Simulation summary

HSE predicts that Nb4W2CoCu in R-3m has a magnetization M of 0.2 μB/atom.

WC predicts that GeIn4STe6 in P-3m1 (-3% biaxial strain in the (0001) plane, other dimensions held) has a theoretical E<sub>g</sub> of 0.0 eV.

HSE predicts that LaBi<sub>2</sub> in Cmmm has an average DOS within approximately ±0.2 eV of the Fermi level of 0.384 states/eV per atom.

SevenNet-l3i5 (machine-learned potential) gives VSn<sub>2</sub> in I4/mcm a structural energy difference relative to the P6422 form of -269.1 meV atom⁻¹.

HSE06+D3(BJ) gives C6H9N3S2 in P21 a theoretical direct gap E<sub>g</sub>,dir of 2.654 eV.

GGA-PBEsol predicts that LuInH<sub>4</sub>F<sub>2</sub> in I4/mmm has a reciprocal of the direction-averaged inverse hole effective mass of 0.465 m₀.

GGA-PBEsol predicts that Al<sub>4</sub>N<sub>2</sub>AsSb in Pmm2 has a volume of 16 A^3/atom.

PBEsol+DMFT predicts that ordered Ge<sub>0.5</sub>Sn<sub>0.5</sub>NbC in I-4m2 has a maximum dynamically screened moment of a d shell in the paramagnetic state of 0.200 μB, a max. instantaneous d moment of 1.710 μB and a quasiparticle mass renormalization of 1.115.

Experiment gives unstrained Sr2TiO4 (I4/mmm) a band gap of 3.52 eV (powder, 295 K, diffuse reflectance). optB88-vdW predicts that layered perovskite Sr<sub>2</sub>TiO<sub>4</sub> (shear strain of +1.5% between the [110] and [001] directions) has a theoretical E<sub>g</sub> of 2.1 eV.

r²SCAN predicts that AgCrRh2 in P4/mmm has an average band velocity magnitude at E<sub>F</sub> of 4.206 10⁵ m/s, a ν<sub>H</sub> of 0.328, a longitudinal acoustic velocity (polycrystalline average) of 5.269 km s⁻¹, a speed of sound (shear waves, polycrystal) of 2.664 km s⁻¹ and a θ<sub>D</sub> from elastic constants of 368.6 K.

PET-MAD-S 1.6+D3(BJ) (machine-learned potential) gives LuHI<sub>2</sub> in P6<sub>3</sub>/mmc a volume of 25 A^3/atom.

Measurements on unstrained SnO2 (rutile, P42/mnm) find a band gap of 3.5 eV. HSE06@PBE gives SnO<sub>2</sub> in I4/m (shear strain of +1.12% between the [100] and [001] directions) a theoretical direct gap E<sub>g</sub>,dir of 3.761 eV.

evGW0@r2SCAN predicts that ordered Hg<sub>0.25</sub>Zn<sub>0.75</sub>Se<sub>0.125</sub>S<sub>0.125</sub>Te<sub>0.75</sub> in Cm has a theoretical direct gap E<sub>g</sub>,dir of 1.133 eV.

v2-sregTM gives MnPd<sub>2</sub>Ga in I4/mmm an average DOS within approximately ±0.2 eV of the Fermi level of 0.324 states/eV per atom, an average band velocity magnitude at E<sub>F</sub> of 5.818 10⁵ m/s, a near-E<sub>F</sub> spin polarization of -10.73 % and a largest atomic spin magnetic moment of 3.747 μB.

HSE predicts that ordered Sr<sub>0.5</sub>Ca<sub>0.5</sub>Ti<sub>2</sub>O<sub>5</sub> in P1 (-3% biaxial strain in (100), no Poisson relaxation) has an average nearest-neighbor distance of 1.873 Å, a min. Ti–1NN distance of 1.773 Å and a maximum distance from Ti to its first-shell neighbors of 1.990 Å.

GGA-PBEsol gives chalcopyrite ZnSnSb<sub>2</sub> (+3% strain applied along the [100] axis) a volume of 31 A^3/atom.

r2SCAN+D3(BJ) gives C4H4GaI3N2 in P-1 (remark: doubtful) a reciprocal of the direction-averaged inverse hole effective mass of 2.162 m₀.

LDA predicts that Na<sub>2</sub>AgP in Cmcm (remark: doubtful: it includes the strain energy of another functional's geometry) has a formation enthalpy of -0.3 eV atom⁻¹.

BEEF-vdW gives ordered FeIn<sub>0.125</sub>Ga<sub>0.125</sub>Al<sub>0.75</sub> in Fmmm (spin-restricted) (remark: doubtful: it includes the strain energy of another functional's geometry) an energy difference E − E(FM start) of 48.52 meV per Fe atom.

HSE predicts that InBNP in C2/m (remark: doubtful: it includes the strain energy of another functional's geometry) has a formation enthalpy of -0.1 eV atom⁻¹.

CHGNet 0.3.0 (machine-learned potential) predicts that La<sub>2</sub>NiZnO<sub>6</sub> in R-3 has a volume of 12 A^3/atom.

MEAM (force field) predicts that TiCo<sub>7</sub> in P-6m2 (under biaxial strain of -0.75% in the (0001) plane) has a volume of 11 A^3/atom.

r²SCAN predicts that LiLu<sub>2</sub>NbO<sub>6</sub> in P2<sub>1</sub>/c (under biaxial strain of +0.8% in the (010) plane) has a volume of 12 A^3/atom.

HSE gives w-InN (remark: doubtful: it includes the strain energy of another functional's geometry) a structural energy difference relative to the R3m form of -9.22 meV atom⁻¹.